Simulation summary

With DFT-HSE06, we obtain for Rb<sub>2</sub>GeTeO<sub>6</sub> in R3, No. 146 a calculated band gap of 4.58 eV.

Calculations on the (210) surface of Cd<sub>5</sub>TeS<sub>4</sub> in I-4, No. 82 with r2SCAN+rVV10 yield an E<sub>surf</sub> of 0.52 J/m^2.

Calculations on Y<sub>3</sub>GeN<sub>2</sub> in Cmcm, No. 63 (spin-restricted) with r2SCAN+rVV10 yield an E<sub>f</sub> of -1.59 eV atom⁻¹.

With DFT-r2SCAN, we obtain for MnFeGa<sub>2</sub> in P4/mmm, No. 123 an E<sub>f</sub> of -0.16 eV atom⁻¹.

With DFT-HSE06, we obtain for montroydite (HgO) in Pnma, No. 62 a calculated direct band gap of 2.96 eV.

With DFT-r2SCAN, we obtain for the (113) surface of Fe<sub>6</sub>AlGe in P4/mmm, No. 123 a work function Φ of 4.52 eV.

Calculations on BaPtSi<sub>3</sub> in I4mm, No. 107 with the RPA on the bulk modulus (on r2SCAN's orbitals) yield a B<sub>0</sub> (RPA) of 105 GPa.

Calculations on Er2O2Se in P-3m1 with DFT-HSE06 yield an E<sub>f</sub> of -3.33 eV atom⁻¹.

Calculations on Cd2MnTe3 in P3m1 with DFT-r2SCAN yield a crystallographic density D<sub>x</sub> of 5.40 g/cm3, an E<sub>hull</sub> (compound itself excluded from the hull) of 6 meV/atom and a cohesive energy of 2.60 eV atom⁻¹.

Calculations on Fe<sub>2</sub>MnGa in Immm, No. 71 with r2SCAN with spin-orbit coupling, self-consistent yield a magnetic anisotropy constant K (r²SCAN, self-consistent) of 0.18 MJ/m³ and a self-consistent r2SCAN magnetic anisotropy energy per magnetic atom of 0.0192 meV.

With DFT-r2SCAN, we obtain for Bi2FeGaO6 in P1 a V/N of 13.3 Å³ per atom.

Calculations on Ag<sub>2</sub>Zn(CO<sub>3</sub>)<sub>2</sub> in R-3, No. 148 with DFT-HSE06 yield a calculated band gap of 3.18 eV.

Calculations on InV<sub>2</sub>O<sub>6</sub> in Cm, No. 8 with DFT-HSE06 yield a V/N of 13.9 Å³ per atom.

When CdS (P63mc) is measured, the shear modulus is 15 GPa and the Young's modulus is 45 GPa. Calculations on wurtzite CdS in P6<sub>3</sub>mc, No. 186 with r2SCAN+rVV10 yield a modulus of elasticity in shear of 16 GPa and a modulus of elasticity of 44 GPa.

With PBEsol+DMFT at 600 K with a fixed double counting, paramagnetic, we obtain for Fe<sub>3</sub>Ge<sub>2</sub> in R-3m, No. 166 (double counting: fixed, bands: pbesol, kelvin: 600) a DMFT-calculated electronic gap of the paramagnet of 0.0 eV, a m*/m<sub>DFT</sub> from DMFT of 3.40, a Sommerfeld coefficient γ per formula unit from DMFT of 103.6 mJ/(mol K²), a largest screened local moment along one axis from paramagnetic DMFT of 1.40 μ_B and a largest instantaneous local magnetic moment along one axis from DMFT of 2.13 μ_B.

Calculations on the (110) surface of Co<sub>9</sub>Si<sub>4</sub>B<sub>2</sub> in I-42m, No. 121 with DFT-r2SCAN yield a work function Φ of 5.00 eV.

Calculations on Fe7Ni5 in Cmmm with r2SCAN+DMFT at 600 K with a fixed double counting, paramagnetic yield a DMFT-calculated electronic gap of the paramagnet of 0.0 eV, a largest instantaneous local magnetic moment along one axis from DMFT of 2.49 μ_B and a largest screened local moment along one axis from paramagnetic DMFT of 2.06 μ_B.

Measurements on LaB4 (P4/mbm) find a volume of 11.21 Å³/atom (diffraction). With DFT-r2SCAN, we obtain for LaB4 in P4/mbm a V/N of 11.2 Å³ per atom.

With diffusion Monte Carlo on cohesion (with LDA's fixed nodes), we obtain for CaBPO<sub>5</sub> in P3<sub>1</sub>21, No. 152 a DMC cohesive energy of 6.05 eV atom⁻¹.

Measurements on PbNiF6 (R-3) find a volume of 13.71 Å³/atom (diffraction). Calculations on PbNiF<sub>6</sub> in R-3, No. 148 with DFT-r2SCAN yield a V/N of 13.4 Å³ per atom.

With DFT-HSE06, we obtain for SiSe in Pnma a calculated direct band gap of 0.74 eV and a calculated band gap including spin-orbit coupling of 0.40 eV.

With DFT-r2SCAN, we obtain for Re<sub>3</sub>Fe in Pm-3m, No. 221 an incompressibility of 329 GPa.

With DFT-r2SCAN, we obtain for the (001) surface of Ba<sub>2</sub>CrO<sub>5</sub> in C2/m, No. 12 (spin-restricted) an E<sub>surf</sub> of 0.29 J/m^2.

Calculations on L12 Fe3Pt in Pm-3m with r2SCAN+DMFT at 600 K with a fixed double counting yield a relative DMFT spectral weight of the magnetic ions at the poorer gap edge (taken as 0 for no gap or a gap set by a wide band) of 0.00 %.